Calculated properties

## rhombohedral ordered In₁.₅Ga₀.₅O₃ (space group #155), R32 site ordering, fraction of unlike pairs = 50%
PBE results
volume: 12.4 Å³/atom

## Co2Al13Ge (space group Amm2)
PBE results
density of states within about 0.4 eV of the Fermi level: 0.490 states/eV per atom

## cubic ordered Y₃Al₀.₅Ga₀.₅C (space group #225)
PBEsol results
formation energy: -0.49 eV/atom

## 4H-silicon carbide, -2.4% isotropic strain within the (0001) plane
PBEsol results
lowest optical phonon at the zone centre (negative if imaginary): 187.3 cm⁻¹
mean electronic relative permittivity: 7.140
experiment: unstrained SiC (4-layer polytype, P63mc): electronic permittivity 6.78 (along c, fit to measured refractive indices)

## monoclinic SnPtTe₄ (space group #10)
PBEsol results
density of states within about 0.2 eV of the Fermi level: 0.379 states/eV per atom

## tetragonal Th₂SbO₂I (space group #99), constrained to the Th₂AsO₂I lattice
HSE03 results
calculated band gap: 0.00 eV

## orthorhombic ordered MnCoSi₀.₅Ge₀.₅ (space group #26)
PBE results
net magnetic moment: 1.21 μB/atom

## monoclinic NbW₂CN₂ (space group #5), applied [100]–[010] shear of +2.25%
r²SCAN results
calculated band gap: 0.00 eV